With MACE-MPA-0 (machine-learned potential), we obtain for BaEuTi₂O₆ in P4/mmm, No. 123 a shear modulus (VRH average) of 99.47 GPa, a VRH Young's modulus of 250.8 GPa, a C11 of 316.0 GPa, a C12 of 92.45 GPa, a C13 of 112.7 GPa and a C33 of 304.5 GPa.
Calculations on Si substituting for Sb in Ge2InSbSe5 in P3m1 (1 in 4) with LDA (remark: doubtful: it includes the strain energy of another functional's geometry) yield an energy of substitution of 0.02 eV.
Calculations on the (110) surface of MoNiSi in F-43m (9.8 Å film) with PBEsol yield a net magnetic moment μ of 0.25 μ_B/atom.
Calculations on a S_Te center in 2H-tungsten ditelluride in P6₃/mmc, No. 194 (1 in 16) with rev-vdW-DF2 yield a lattice parameter a of 3.511 Å, a c of 14.09 Å, a mean dopant–neighbour distance over the 3 closest atoms of 2.431 Å and a relative change in volume per atom of -1.497 %.
With PBE+D3(BJ), we obtain for Bi₂Sb₂Se₃Te₃ in Cm, No. 8 a lattice parameter a of 20.04 Å, a b-axis lattice constant of 4.200 Å, a c of 7.245 Å, a ρ_calc of 7.014 g cm⁻³, an average nearest-neighbor distance ⟨dNN⟩ of 2.902 Å and a conventional unit-cell parameter β of 95.96 degrees.
With LDA, we obtain for LaYTa₂O₈ in C2, No. 5 a harmonic mean of the directional hole effective masses of 1.984 m_0.
Calculations on a neutral Mo_W center in TaWMo₂N₄ in P3m1, No. 156 (32-atom cell) with PBEsol yield an average displacement of first-nearest-neighbor atoms away from the defect site of 0.011 Å and a largest host-atom relaxation distance of 0.022 Å.
Calculations on a neutral Va_Ag center (7-fold site) in BaAg₄Sb₂ in R3̄m, No. 166 (28-atom cell) with PBEsol yield an average displacement of first-nearest-neighbor atoms away from the defect site of -0.167 Å and a largest host-atom relaxation distance of 0.257 Å.
Calculations on the (110) surface plane of PbGe in F4̄3m, No. 216 (4.6 Å film) with PBE yield a valence band maximum below the vacuum level of 4.33 eV.
With vdW-DF, we obtain for an ultrathin sheet of matlockite-type PbFBr (1 layer) an E_vac − E_CBM of 4.48 eV.
Calculations on a neutral S-on-Se antisite (site 3 of 3) in In3GaSe3S in P3m1 (32-atom cell, from the pure elements) with r²SCAN+D3(BJ) yield a defect formation energy of -0.23 eV.
Calculations on CdZnSSe in P3m1, No. 156 with AM05 (remark: doubtful: it includes the strain energy of another functional's geometry) yield an E_f of -0.63 eV per atom.
Calculations on a neutral Va_In center (next to 4 As) in In₄PAs₃ in Amm2, No. 38 (32-atom cell, from the pure elements) with PBEsol yield a defect formation energy of 3.13 eV.
Calculations on the (101̄0) surface plane of wurtzite indium antimonide (12.1 Å film) with WC yield an E_vac − E_CBM of 4.02 eV. In the lab, InSb (F-43m) shows an electron affinity of 4.69 eV.
Calculations on an Al_Si center (3-fold site) in Si₂CGe in Pmn2₁, No. 31 (6.25% Al) with LDA yield a mean density of states in a window of roughly ±0.4 eV centred on EF of 0.107 states/eV per atom.
With HSE06@PBE, we obtain for GaAl₃PSbAs₂ in Amm2, No. 38 a calculated widest gap in the density of states around EF of 1.266 eV and a calculated energy gap between occupied and unoccupied states of 1.266 eV.
Calculations on a neutral Hf vacancy (site 4 of 4) in Hf4S2Se3Te3 in P3m1 (36-atom cell, from the pure elements) with MACE-MPA-0 (machine-learned potential) (remark: doubtful: it includes the strain energy of another functional's geometry) yield a defect formation energy of 4.46 eV.
Calculations on stannite-type Cu₂FeGeS₄ with PBE (remark: not the ground state) yield a mean density of states in a window of roughly ±0.4 eV centred on EF of 0.319 states/eV per atom, a spin polarisation near the Fermi level of -48.63 % and a largest on-site spin moment of 2.994 Bohr magnetons. As measured, it has an ordered moment of 3.5 μB (for Fe, give or take 0.3, at 4.2 K, by neutron diffraction, on a powder).
With rev-vdW-DF2, we obtain for Sc2Ge2Te5 in P-3m1 an E_f of -0.69 eV per atom.
Calculations on RbKH₂In₂B₂P₄O₁₈ in P1, No. 1 with PBE yield an E_f of -2.12 eV per atom.
With PBE, we obtain for the (010) surface plane of Ge₃SSeTe in Cm, No. 8 (4.0 Å film) an average nearest-neighbor distance ⟨dNN⟩ of 2.546 Å, a geometric slab thickness excluding atomic radii of 2.183 Å and a minimum atomic pair distance r_min of 2.437 Å.
Calculations on the (001) surface plane of orthorhombic TiNiSi (13.9 Å film) with PBEsol yield a work function Φ of 3.98 eV.
With LDA, we obtain for GaAl6N7 in R3m (remark: doubtful: it includes the strain energy of another functional's geometry) an E_f of -1.76 eV per atom.
Calculations on an ultrathin sheet of SbNbSe₄ in P2/m, No. 10 (3 layers) with PBE yield a work function Φ of 5.27 eV.
With SevenNet-0+D3(BJ) (machine-learned potential), we obtain for tetragonal SrTiO3 in I4/mcm an E_f of -3.28 eV per atom. Measurements on SrTiO3 (Pm-3m) find a formation enthalpy of -1671 kJ/mol (298 K, Kubaschewski's thermochemical tables).
Calculations on an ultrathin sheet of Ta₂NbVTeSe₇ with PBEsol yield a net magnetic moment μ of 0.15 μ_B/atom.
With WC, we obtain for the (001) surface plane of cesium tetrabromoaluminate in Pnma, No. 62 (5.1 Å film) a valence band maximum below the vacuum level of 6.40 eV.
Calculations on the (100) surface plane of IrCu₅ in C2/m, No. 12 (12.5 Å film) with r2SCAN yield an E_surf of 1.73 J m-2.
Calculations on a neutral Va_Ge center (site 1 of 5) in SiGe₅N₈ in Pm, No. 6 (28-atom cell) with PBE yield a total spin magnetic moment of the cell of 4.001 Bohr magnetons and a largest on-site spin moment of 0.697 Bohr magnetons.
With PBE, we obtain for palladium ditelluride in C2/m, No. 12 a lattice parameter a of 7.101 Å, a b-axis lattice constant of 4.103 Å, a c of 5.201 Å, a ρ_calc of 7.926 g cm⁻³, an average nearest-neighbor distance ⟨dNN⟩ of 2.733 Å and a mean separation ⟨d⟩ between palladium and its 6 closest neighbors of 2.734 Å. Experimentally, PdTe2 (CdI2 type, P-3m1) has a density of 8.29 g/cm³ (polycrystal).
With PBE, we obtain for a neutral Cu vacancy in Cu2ScGaO4 in P-3m1 (32-atom cell) an average displacement of first-nearest-neighbor atoms away from the defect site of 0.088 Å and a largest host-atom relaxation distance of 0.102 Å.
Calculations on YScGaAl₃N₆ in C2, No. 5 with PBE yield a cell volume per atom of 10.3 Å³/atom.